Ti8Si [Pca21]
functional: r2SCAN
formation energy from the elements: -0.19 eV atom⁻¹

beta-magnesium arsenide [P-3m1]
functional: diffusion Monte Carlo on cohesion (with LDA's fixed nodes)
DMC cohesive energy: 2.84 eV atom⁻¹

InZnGeN<sub>3</sub> [P2<sub>1</sub>]
functional: r2SCAN
computed energy band gap: 1.27 eV

PtNiCo<sub>6</sub> [Fm-3m], double counting: fixed, bands: pbesol, kelvin: 600
functional: PBEsol+DMFT at 600 K with a fixed double counting, paramagnetic
DMFT-calculated electronic gap of the paramagnet: 0.0 eV
DMFT mass enhancement 1/Z: 2.50
γ<sub>DMFT</sub> per f.u.: 143.0 mJ/(mol K²)
max. long-lived local moment m<sub>z</sub> (DMFT, PM phase): 0.90 Bohr magnetons
maximum DMFT instantaneous local moment √⟨m_z²⟩: 1.67 Bohr magnetons

stannous fluoride (SnF<sub>2</sub>) [Pbcn], spin polarisation off
functional: r²SCAN+rVV10
volume: 16.4 Å³/atom
measured: SnF2 (P212121): volume = 18.11 Å³/atom (diffraction)

GeRu<sub>2</sub>O<sub>7</sub> [C2/c]
functional: r²SCAN+U
volume: 10.2 Å³/atom

vanadium monoxide (VO) [P6<sub>3</sub>/mmc]
functional: r2SCAN
largest atom-resolved magnetic moment: 1.97 Bohr magnetons

Zn<sub>2</sub>Cu<sub>3</sub>O<sub>5</sub> [P1]
functional: r2SCAN
formation energy from the elements: -1.07 eV atom⁻¹

ScFeSe<sub>3</sub> [P-6m2]
functional: r²SCAN+rVV10
net spin moment: 0.00 Bohr magnetons per atom

Tc<sub>2</sub>SnSrO<sub>6</sub> [R3]
functional: HSE06
computed E<sub>g</sub>^dir: 2.48 eV
crystal density: 6.65 g/cm^3
E<sub>hull</sub> (compound itself excluded from the hull): 116 meV/atom

HfLaCaB<sub>3</sub>N<sub>6</sub> [P-1]
functional: r²SCAN+rVV10
net spin moment: 0.00 Bohr magnetons per atom

CoGa2Se3 [P-1]
functional: r²SCAN+rVV10
net spin moment: 0.00 Bohr magnetons per atom